At the PBEsol level, orthorhombic SnPdAg2 [Pmmn, no. 59] shows a density of states within about 0.2 eV of the Fermi level of 0.357 states/eV per atom. At the PBEsol level, L12 InAg3 (at 5 GPa) shows a volume of 17.0 Å³ per atom. In experiments on InAg3 (Pm-3m) at ambient pressure, the volume is 17.79 Å³/atom (diffraction). According to MACE-MPA-0 (machine-learned potential), monoclinic ZrSc2BaO6 [P21/c, no. 14] (remark: without LO-TO splitting) has a highest zone-center phonon frequency of 788 cm⁻¹. According to PBEsol, tetragonal NbTaN [P4/nmm, no. 129] (-1.6% strain applied along the [110] axis) has a lattice constant a of 3.103 Å, a lattice constant c of 7.960 Å, a density of 12.48 g/cm³, a mean distance to the nearest neighbour of 2.202 Å, a shortest distance from N to its first shell of neighbours of 2.193 Å and a longest distance from N to its first shell of neighbours of 2.236 Å. According to PBE, tetragonal FeSb2 [I4/mcm, no. 140] has a net magnetic moment of 0.00 μB per atom. At the PET-OMat-S (machine-learned potential) level, CrMn2Ni3P3 [Amm2] shows a shear modulus (Hill average) of 78.74 GPa and a Young's modulus (Hill average) of 199.4 GPa. According to PBEsol+D3(BJ), In2GaAs3 [P63mc] (+0.5% biaxial strain in the (0001) plane) has an energy relative to the unstrained cell of 0.414 meV/atom and a mean in-plane stress, positive in tension of 0.662 GPa. At the PET-MAD-S 1.6 (machine-learned potential) level, tetragonal Zr2CN [P4/mmm, no. 123] (+3% biaxial (100) strain at constant perpendicular cell length) shows an energy relative to the unstrained cell of 35.52 meV/atom and a mean in-plane stress, positive in tension of 14.16 GPa. At the LDA level, orthorhombic VCrO4 [Cmcm, no. 63] shows a calculated band gap of 0.39 eV. Experimentally, it has an optical gap of 2.62 eV (from a Tauc plot for direct transitions, at room temperature, by optical absorption, on a pressed polycrystalline pellet). According to r2SCAN, orthorhombic VLi3O4 [Pmn21, no. 31] (remark: doubtful: it includes the strain energy of another functional's geometry) has a formation energy of -2.60 eV per atom. According to r2SCAN, cubic CuRh [Pm-3m, no. 221] (at 12 GPa) has a density of states within about 0.2 eV of the Fermi level of 1.925 states/eV per atom and a mean Fermi velocity of 2.789 10⁵ m/s. According to PBEsol, trigonal Zn3S2Se [P3m1, no. 156] (at 6 GPa) has a lattice constant a of 3.766 Å, a lattice constant c of 9.234 Å, a density of 4.968 g/cm³, a mean distance to the nearest neighbour of 2.285 Å, a shortest distance from S to its first shell of neighbours of 2.260 Å and a longest distance from S to its first shell of neighbours of 2.287 Å.